Calculated properties

fct FePt
functional: GGA-PBEsol
density of states within about 0.2 eV of the Fermi level: 0.639 states/eV per atom
mean Fermi velocity: 5.038 10⁵ m/s
spin polarisation near the Fermi level: -35.83 %
largest spin moment on one atom: 2.834 μB
magnetocrystalline anisotropy (positive for an easy axis): 1.464 meV/atom
magnetocrystalline anisotropy per volume (positive for an easy axis): 17.51 MJ/m³
measured: ordered moment = 2.8 μB (for Fe, by neutron diffraction, on a bulk sample); FePt (L1_0, P4/mmm): magnetic anisotropy constant = 6.6 MJ/m³ (uniaxial Ku)

Ga2AlAs3 [C222]
functional: r²SCAN
calculated band gap: 1.39 eV

ZnCl2 [Pnnm]
functional: PBE0
calculated band gap: 5.42 eV

C10H14N4O3 [P-1], under an applied pressure of 2 GPa
functional: rVV10
remark: doubtful
hole mass (harmonic mean over directions): 6.586 m_e

NaCdCl3 [R-3], constrained to the NaCdBr3 lattice
functional: HSE
calculated smallest direct gap: 4.883 eV

Ba2YInAg2S2Se4 [C2/m], +1.5% strain applied along the [100] axis
functional: r²SCAN0
calculated band gap: 2.32 eV

Au2AgIn2Sn [R3m], (0001)-plane biaxial strain: -3.6%
functional: r²SCAN
strain normal to the (0001) plane: 5.077 %

AuFeClBr3 [P1]
functional: MACE-MPA-0 (machine-learned potential)
remark: doubtful: it relaxed to a cell whose proportions differ from the given one's by over 8%
bulk modulus: 2 GPa

Rb2Pt4SeS5 [Cm]
functional: GW (G₀W₀@HSE06)
calculated smallest direct gap: 2.512 eV

orthorhombic tridymite (SiO2) [C2221]
functional: M11-L
calculated smallest direct gap: 4.716 eV
measured: SiO2 (P42/mnm): optical gap = 8.75 eV (single crystal, 290 K, optical absorption threshold)

C10H2Cl2O2S2 [P21/c]
functional: r²SCAN+D3(BJ)
lowest optical phonon at the zone centre (negative if imaginary): 15.69 cm⁻¹

MgZn5O6 [C222]
functional: r²SCAN
hole mass (harmonic mean over directions): 0.668 m_e

CTe2 [Pbcn], (001)-plane biaxial strain: -1.6%
functional: r²SCAN+D3(BJ)
remark: doubtful
mean electron effective mass: 0.63 m_e

Au4Ag2Cd3 [C2/m], (010)-plane biaxial strain: -0.8%
functional: r²SCAN+D3(BJ)
density of states within about 0.2 eV of the Fermi level: 0.290 states/eV per atom
energy relative to the unstrained cell: 1.156 meV/atom
mean in-plane stress, positive in tension: -1.282 GPa

AgInGa5 [P4/mmm], (110)-plane biaxial strain: -2.4%
functional: HSEsol+SOC
volume: 19.3 Å³/atom

Sr2AuCuP2 [P-6m2]
functional: GGA-PBEsol
bulk modulus: 73 GPa